At the r²SCAN+D4 level, Bi<sub>4</sub>S<sub>3</sub>Br<sub>6</sub> (P31m) shows an atomic volume of 33.3 Å^3/atom. According to r2SCAN meta-GGA, Na<sub>11</sub>Te<sub>4</sub>F<sub>3</sub> (I-4m2) has an atomic volume of 22.1 Å^3/atom. At the r²SCAN+rVV10 level, K2Li2Th3P4 (R-3m) shows an atomic volume of 26.7 Å^3/atom. At the r²SCAN+rVV10 level, CuLuTe<sub>2</sub> (P2<sub>1</sub>/m) shows an atomic volume of 26.4 Å^3/atom. When HfSi2 (Cmcm) is measured, the volume is 16.23 Å³/atom (diffraction). At the r2SCAN meta-GGA level, ZrSi2-type hafnium disilicide shows an atomic volume of 16.2 Å^3/atom. In experiments on NbS2Cl2 (C2/m), the volume is 21.90 Å³/atom (diffraction). According to optB86b-vdW, NbS<sub>2</sub>Cl<sub>2</sub> (C2/m) has an atomic volume of 21.6 Å^3/atom. At the r²SCAN+rVV10 level, ZnCu<sub>2</sub>Ti (Fm-3m) shows an atomic volume of 12.9 Å^3/atom. As measured, LiAlO2 (P41212) has a volume of 10.52 Å³/atom (diffraction). According to r2SCAN meta-GGA, lithium aluminum oxide (LiAlO<sub>2</sub>) (P6<sub>3</sub>mc) has an atomic volume of 8.1 Å^3/atom. According to r2SCAN meta-GGA, SrMg6Cd2 (P4/mmm) has an atomic volume of 25.1 Å^3/atom. According to r2SCAN meta-GGA, SnAgAc (P6<sub>3</sub>/mmc) has an atomic volume of 29.5 Å^3/atom. At the r2SCAN meta-GGA level, Na2VO2(BO3) (Pm) shows an atomic volume of 11.2 Å^3/atom. When CdSe (P63mc) is measured, the volume is 28.05 Å³/atom (diffraction). At the r2SCAN meta-GGA level, zincblende cadmium selenide (F-43m) shows an atomic volume of 28.9 Å^3/atom. According to r2SCAN meta-GGA, ordered In<sub>0.5</sub>Ga<sub>0.25</sub>Al<sub>0.25</sub>P (I-42m) has an atomic volume of 22.9 Å^3/atom. According to r2SCAN meta-GGA, Ti<sub>3</sub>Ba<sub>8</sub>SiS<sub>16</sub> (Cm) has an atomic volume of 28.2 Å^3/atom. According to r²SCAN+rVV10, trifluorosilanol (Si(OH)F<sub>3</sub>) (P-1) has an atomic volume of 8.7 Å^3/atom. According to r2SCAN meta-GGA, CuZr (P2<sub>1</sub>/m) has an atomic volume of 17.4 Å^3/atom. Experimentally, KNO2 (Cm) has a volume of 18.41 Å³/atom (diffraction). At the r2SCAN meta-GGA level, KNO2 (Imm2) shows an atomic volume of 19.0 Å^3/atom. In experiments on BaIF (P4/nmm), the volume is 28.74 Å³/atom (diffraction). According to HSE06 hybrid DFT, matlockite-type barium fluoroiodide has an atomic volume of 29.8 Å^3/atom. At the r2SCAN meta-GGA level, Pd<sub>2</sub>ScGe<sub>2</sub> (I4/mmm) shows an atomic volume of 17.2 Å^3/atom. At the r²SCAN+rVV10 level, MnMg<sub>2</sub>As<sub>2</sub> (P-3m1) shows an atomic volume of 20.5 Å^3/atom. At the r²SCAN+rVV10 level, Ba2PBr (R-3m) shows an atomic volume of 36.8 Å^3/atom. At the r2SCAN meta-GGA level, BeAuSc (P-62m) shows an atomic volume of 16.3 Å^3/atom. At the r2SCAN meta-GGA level, AlY (Cmcm) shows an atomic volume of 24.8 Å^3/atom. According to r2SCAN meta-GGA, ThB<sub>2</sub>C<sub>2</sub> (I4/mcm) has an atomic volume of 11.2 Å^3/atom. According to r2SCAN meta-GGA, Hg<sub>4</sub>Pd<sub>2</sub>Ra<sub>3</sub> (P-62m) has an atomic volume of 31.0 Å^3/atom. At the DFT (PBEsol) level, AcPdGe2Si (I4mm) shows an atomic volume of 19.9 Å^3/atom. Experiment gives PdH (Fm-3m) a volume of 8.52 Å³/atom (diffraction). At the DFT (PBE) level, PdH (Fm-3m) shows an atomic volume of 8.8 Å^3/atom. At the r2SCAN meta-GGA level, rubidium pentafluoroaluminate (Rb<sub>2</sub>AlF<sub>5</sub>) (P4/mmm) shows an atomic volume of 18.0 Å^3/atom. According to vdW-DF3-opt2, PbGe<sub>4</sub>S<sub>5</sub> (Amm2) has an atomic volume of 22.1 Å^3/atom. At the r²SCAN+rVV10 level, AgLiI<sub>2</sub> (I-42d) shows an atomic volume of 33.1 Å^3/atom. According to r2SCAN meta-GGA, OsReV<sub>3</sub> (R3m) has an atomic volume of 13.5 Å^3/atom. At the r²SCAN+rVV10 level, AlAuSe<sub>2</sub> (R-3m) shows an atomic volume of 22.5 Å^3/atom.